With RPBE, we obtain for a two-dimensional (2D) nanosheet of Bi3SbSe2Te4 (-0.75% biaxial strain in its plane) a computed band gap of 1.1 eV.
Calculations on NbTi3Si4 (Pmmm, orthorhombic) with DFT (PBEsol) (remark: without LO-TO splitting) yield a highest Γ-point phonon frequency of 398 1/cm.
With DFT (PBE), we obtain for GaAl2B3N6 (Cm, monoclinic) (remark: doubtful: it includes the strain energy of another functional's geometry) a formation energy from the elements of -0.7 eV atom⁻¹.
Calculations on a two-dimensional (2D) nanosheet of GeYSbSe4 with rev-vdW-DF2 yield an E_vac − E_CBM of 4.8 eV.
Calculations on Sc2Ge2Te5 (P3m1, trigonal) (P3m1 order with 29% unlike pairs) with DFT (LDA) (remark: doubtful: it includes the strain energy of another functional's geometry) yield an energy relative to the P-3m1 ordering of 22.17 meV atom⁻¹.
Calculations on Al3PAs2 (P3m1, trigonal) (+1.2% biaxial strain in the (0001) plane) with GFN1-xTB (tight binding) yield an atomic volume of 22 Å³/atom.
With DFT (LDA), we obtain for a two-dimensional (2D) nanosheet of SnBiInTe4 (-0.75% biaxial strain in its plane) (remark: doubtful: the gap is so narrow that the bands may be inverted) a directional harmonic mean hole mass ⟨1/m_h*⟩⁻¹ of 0.228 m₀.
Calculations on InCu7O4 (C2/m, monoclinic) with vdW-DF2 yield a computed direct gap E_g,dir of 1.042 eV.
With PET-OMAD-S (machine-learned potential), we obtain for β-Sn3N4 (remark: without LO-TO splitting) a highest Γ-point phonon frequency of 755 1/cm.
Calculations on CaGa2 (P6_3/mmc, hexagonal) with DFT (r2SCAN) yield a wavenumber of the lowest-lying optical phonon at the Brillouin zone centre (negative if imaginary) of 107.5 1/cm.
Calculations on KVO3 (Pbcm, orthorhombic) with PBE+U yield a highest spin magnetic moment among all atomic sites of 0.000 μ_B.
Calculations on Si3CGe2 (Cm, monoclinic) (+1% biaxial strain in the (010) plane) with GFN1-xTB (tight binding) yield an atomic volume of 19 Å³/atom.
With SevenNet-0 (machine-learned potential), we obtain for Mo6C5 (C2/m, monoclinic) (remark: without LO-TO splitting) a highest Γ-point phonon frequency of 616 1/cm.
Calculations on Au2ZnO4 (I4_1/amd, tetragonal) with DFT (PBEsol) yield an atomic volume of 14 Å³/atom.
Calculations on BiSbTe3 (R3m, rhombohedral) with rev-vdW-DF2 yield a formation energy from the elements of -0.2 eV atom⁻¹.
With DFT (PBEsol), we obtain for Sr2ZrPbO6 (P4mm) an atomic volume of 15 Å³/atom.
With SevenNet-l3i5 (machine-learned potential), we obtain for wolframite-type ScTaO4 (P2/c, monoclinic) (-1.5% uniaxial strain along [001]) an atomic volume of 12 Å³/atom.
With optB86b-vdW, we obtain for Au4Ga4S3Se5 (P3m1, trigonal) (remark: doubtful: it includes the strain energy of another functional's geometry) a formation energy from the elements of -0.1 eV atom⁻¹.
With SevenNet-0 (machine-learned potential), we obtain for Hf2Zr4CO5 (P3m1, trigonal) (remark: without LO-TO splitting) a highest Γ-point phonon frequency of 501 1/cm.
Calculations on SrZrO3 (Pm-3m, cubic) (on the lattice of SrTiO3) with optB86b-vdW yield a computed band gap of 3.6 eV.
Calculations on Fe3Co2Ni (P2/m, monoclinic) (+2% biaxial strain in the (100) plane) with DFT (PBEsol) yield a density of electronic states g(E) within roughly 0.4 eV on either side of the Fermi level of 0.888 states/eV per atom, a spin polarisation near the Fermi level of -62.89 % and a highest spin magnetic moment among all atomic sites of 2.825 μ_B.
Calculations on BaSr2Sn3O9 (P4/mmm, tetragonal) (+2.4% uniaxial strain along [110], other dimensions held) with HSE06@PBE yield a computed band gap of 2.5 eV.
Calculations on NbP (I4_1md, tetragonal) (-1.5% uniaxial strain along [001]) with optB88-vdW yield a wavenumber of the lowest-lying optical phonon at the Brillouin zone centre (negative if imaginary) of 165.5 1/cm.
Calculations on P (Cmce, orthorhombic) (at 2 GPa) with PBE+D3(BJ) (remark: doubtful) yield a cell parameter along the c axis of 3.969 Å. Measurements on P (orthorhombic black phosphorus, Cmce) find a = 3.313, b = 4.374, c = 10.47 Å (on the paper's own axes).